First-principles data

DFT-r2SCAN predicts that orthorhombic SrLaCuFeO5 (Pmmm, No. 47) has a V/N of 13 A^3/atom.
r2SCAN+U predicts that orthorhombic BaCaMn2O6 (C222_1, No. 20) has a V/N of 12 A^3/atom.
DFT-HSE06 gives Li2LuYF8 (I-4) a V/N of 12 A^3/atom.
r2SCAN+U predicts that tetragonal CdBeCrF4 (P4/n, No. 85) has a V/N of 17 A^3/atom.
PBE0 predicts that monoclinic CuMn2Sb2O6(OH)4 (P2_1/c, No. 14) has a V/N of 10 A^3/atom.
r2SCAN+rVV10 predicts that monoclinic Sc5SbS5Cl8 (Pm, No. 6) has a V/N of 28 A^3/atom.
DFT-PBE predicts that hcp nickel has a V/N of 11 A^3/atom. In experiments on Ni (Fm-3m), the volume is 10.94 Å³/atom (293 K, diffraction).
DFT-r2SCAN gives tetragonal RhIrAl2 (P4/mmm, No. 123) a V/N of 13 A^3/atom.
DFT-HSE06 predicts that orthorhombic MgZnS2 (Pna2_1, No. 33) has a V/N of 21 A^3/atom.
r2SCAN+U gives Bi5Mn3Fe3O18 (P1) a V/N of 12 A^3/atom.
PBE+D3 predicts that orthorhombic RhO2H (rhodium(III) oxide hydroxide) (Pnnm, No. 58) has a V/N of 8 A^3/atom.
DFT-r2SCAN predicts that CsRbMgFeF6 (I-4m2) has a V/N of 15 A^3/atom.
DFT-r2SCAN gives orthorhombic LuFeSi (Pnma, No. 62) a V/N of 17 A^3/atom.
DFT-r2SCAN gives HfPt3B2 (P6/mmm) a V/N of 13 A^3/atom.
r2SCAN+U predicts that triclinic Cs3NiO2(O2) (P-1, No. 2) has a V/N of 23 A^3/atom.
DFT-r2SCAN predicts that tetragonal LuCo4B4 (P4_2/nmc, No. 137) has a V/N of 9 A^3/atom.
r2SCAN+rVV10 predicts that monoclinic Mg3Mn2V2O8 (C2/m, No. 12) has a V/N of 10 A^3/atom.
DFT-PBE gives CeRe4B4 (P42/n) a V/N of 13 A^3/atom.
r2SCAN+D4 gives orthorhombic GeH3Br (Cmc2_1, No. 36) a V/N of 18 A^3/atom.
DFT-r2SCAN predicts that monoclinic UBN2 (P2_1/m, No. 11) has a V/N of 14 A^3/atom.
r2SCAN+rVV10 predicts that Pb2Bi2Te5 (P-3m1) has a V/N of 35 A^3/atom.
DFT-r2SCAN gives cubic Ac2MnSiO6 (Fm-3m, No. 225) a V/N of 12 A^3/atom.
r2SCAN+U gives rhombohedral Mn2TiRuO6 (R3, No. 146) a V/N of 11 A^3/atom.
r2SCAN+rVV10 predicts that tetragonal BeGa2S4 (I-4, No. 82) has a V/N of 19 A^3/atom.
DFT-r2SCAN gives KRu2As2 (I4/mmm) a V/N of 22 A^3/atom.
r2SCAN+rVV10 gives monoclinic NaTl2LaF6 (C2/c, No. 15) a V/N of 18 A^3/atom.
DFT-r2SCAN gives monoclinic Na2CdF4 (P2_1/c, No. 14) a V/N of 14 A^3/atom.
DFT-r2SCAN gives monoclinic Ba2SrSi3O9 (C2/c, No. 15) a V/N of 16 A^3/atom.
DFT-r2SCAN gives PrB2C2 (P4/mbm) a V/N of 11 A^3/atom. When it is measured, the volume is 11.07 Å³/atom (diffraction).
DFT-r2SCAN gives hexagonal LaNi4Zn (P-6m2, No. 187) a V/N of 15 A^3/atom.
DFT-r2SCAN gives orthorhombic LuO(OH) (lutetium oxide hydroxide) (Pnma, No. 62) a V/N of 9 A^3/atom.
DFT-HSE06 gives tetragonal Ag2CaSiSe4 (I-42m, No. 121) a V/N of 24 A^3/atom.